compound	symmetry	system	functional	remark	result	measured
TaSi2	Cmcm	-	DFT (LDA)	-	average DOS within approximately ±0.2 eV of the Fermi level 0.428 states/eV per atom	-
cinnabar-type CdTe	P3_121	biaxially strained by -1.5% in the (0001) plane	DFT-PBE	-	atomic volume 31.4 Å³/atom	unstrained CdTe (F-43m): volume = 34.01 Å³/atom (diffraction)
Tl2PbSnF6	P4/mmm	-	mBJ	-	harmonic mean of the directional hole effective masses 0.342 mₑ	-
rock salt MgS	Fm-3m	[001]–[110] shear strain: +5.4%	B3LYP	-	calculated lowest direct band-gap energy E_dir 4.905 eV	-
Zr2Nb2MoC5	R-3m	ε_biax = +3% in the (11-20) plane, all other strains zero	DFT-PBE	-	average DOS within approximately ±0.2 eV of the Fermi level 0.371 states/eV per atom; strain-induced change in total energy 39.95 meV/atom; average in-plane normal stress (+ tensile, − compressive) 17.13 GPa	-
Ta5NbC3	Cm	-3% biaxial strain in the (100) plane	DFT-r2SCAN	-	longest center-to-vertex distance in the C coordination polyhedron 2.216 Å; strain perpendicular to the (100) plane 2.219 %	-
ordered W0.5Mo0.5N	Pmm2	biaxially strained by +0.5% in the (010) plane	DFT (LDA)	-	atomic volume 9.9 Å³/atom	-
Al2O3	R-3	uniaxially strained by -1% along [0001]	PBE+D3(BJ)	-	effective mass of electrons 0.39 mₑ	-
Ni6SbTe2	I4mm	biaxially strained by -1% in the (110) plane	DFT (LDA)	-	atomic volume 14.4 Å³/atom	-
In4Se3S	P3m1	-	PBE+rVV10L	-	effective mass of electrons 0.09 mₑ	-
Bi2Te2S	-	atomically thin sheet	DFT-PBE	doubtful	electron affinity χ 4.22 eV	-
YScAlN3	P3m1	-	DFT-PBEsol	doubtful: the gap is so narrow that the bands may be inverted	effective mass of electrons 0.27 mₑ	-